* orthorhombic hafnium tin sulfide HfSnS₄ in No. 24: r²SCAN volume 24.5 Å³ per atom
* monoclinic ordered Rb₀.₅Li₀.₅F in No. 15, +0.8% uniaxial strain along [100]: MACE-MPA-0 (machine-learned potential) volume 17.0 Å³ per atom; vs measured: unstrained Rb0.5Li0.5F (C2/c): volume = 15.92 Å³/atom (diffraction)